Calculated properties

We ran HSE06, corrected for spin-orbit coupling on Br5Pb2Rb (space group I4/mcm) and found that its calculated least direct gap is 3.52 eV. In the lab, it shows an optical gap of 3.47 eV (polarized optical absorption edge). We ran r2SCAN meta-GGA on B11 AuTi and found that its lattice constant a is 3.332 Å and its lattice constant c is 6.097 Å. When it is measured, a = 3.335, c = 6.028 Å. We ran BLYP on SrGa2S4 (space group Fddd) and found that its static dielectric constant is 10.4. Experiment gives it a static permittivity of 14 (orthorhombic). We ran r2SCAN meta-GGA on Ag8GeS6 (space group Pna21) and found that its cohesive energy is 3.18 eV per atom.